Simulation summary

Within r²SCAN, yttrium oxytelluride (Y₂O₂Te) [I4/mmm] is found to have a bulk modulus of 86 GPa.
La₂B₄O₉ [P1̄] was studied in HSE, where its theoretical band gap equals 6.89 eV.
the calcium lanthanum carbide CaLaC [C2/m] was studied in r²SCAN, where its density equals 3.36 g/cm³, its energy above competing phases equals 6 meV/atom, its cohesive energy equals 4.73 eV/atom and its states at Fermi level equals 0.60 per eV per atom.
LiAg2Cl3 [P-3m1] was studied in HSE, where its theoretical least direct gap equals 3.46 eV and its theoretical band gap with spin-orbit coupling equals 3.26 eV.
Within r2SCANh, the zirconium palladium antimonide Zr₃Pd₄Sb₄ [I4̄2m] is found to have a theoretical band gap of 1.13 eV.
Within r²SCAN, the magnesium manganese telluride MgMnTe₂ [P4̄m2] is found to have a density of 4.26 g/cm³, an energy above competing phases of 14 meV/atom and a cohesive energy of 3.19 eV/atom.
the magnesium zinc sulfide MgZn₂S₃ [Cmc2₁] was studied in r2SCAN+rVV10, where its net moment equals 0.00 μB per atom.
Within r²SCAN, the niobium cobalt carbide Nb₃Co₃C [Fd3̄m] is found to have an energy of formation of -0.25 eV per atom.
Within r²SCAN, the Hf-Mn-Ni compound HfMn₄Ni₁₅ [P4/mmm] (remark: the magnetic order is undecided) is found to have a net moment of 1.11 μB per atom.
barium hydroxide bromide (Ba(OH)Br) [Pnma] was studied in HSE, where its theoretical least direct gap equals 5.75 eV.
Within r2SCAN+rVV10, the titanium tantalum telluride TiTaTe₄ [P3̄m1] is found to have a shear modulus of 23 GPa and a Young's modulus of 55 GPa.
Within r²SCAN, perovskite lanthanum titanium trioxide [Pnma] is found to have a volume of 12.4 Å³ per atom. When it is measured, the volume is 12.52 Å³/atom (diffraction).
the magnesium beryllium selenide MgBeSe₂ [I4̄2d] was studied in the RPA on formation and cohesion (on r2SCAN's orbitals), where its cohesive energy by the RPA equals 3.56 eV per atom and its formation energy by the RPA equals -1.24 eV per atom.
Within r²SCAN, the La-Ni-Sn compound La₃Ni₂Sn₃ [Cmcm] is found to have an energy of formation of -0.70 eV per atom.
Within r2SCAN+rVV10, the potassium tin arsenide K₅SnAs₃ [P2₁/c] is found to have a net moment of 0.00 μB per atom.
Cu₂HgGeSeS₃ [Cm] was studied in r²SCAN, where its electronic permittivity by r2SCAN equals 11.71.
hexagonal Mn3Ge [P63/mmc] was studied in r2SCAN, under hydrostatic pressure, where its bulk modulus under hydrostatic pressure equals 70.5 GPa.
Within r²SCAN, Sc4SbS3 [Cmmm] is found to have a shear modulus of 56 GPa and a Young's modulus of 141 GPa.
Within r²SCAN, a (101) slab of Sr₄SeS₃ [C2/m] is found to have a surface energy of 0.44 J/m².
A (021) slab of NaC₆H₃O₄N₂·2H₂O [P1̄] was studied in r²SCAN, where its surface energy equals 0.17 J/m².
ScCu2Al [Fm-3m] was studied in r²SCAN, where its theoretical band gap equals 0.00 eV.
Within r²SCAN, the barium lanthanum tantalum nitride BaLa₂Ta₂N₆ [I4/mmm] is found to have a net moment of 0.00 μB per atom.
A (112̄3) slab of Hg₅Te₄S [R3m] was studied in r2SCAN+rVV10, where its surface energy equals 0.27 J/m².
The (131) surface of Zr5Bi [Cmmm] was studied in r²SCAN, where its surface energy equals 1.32 J/m².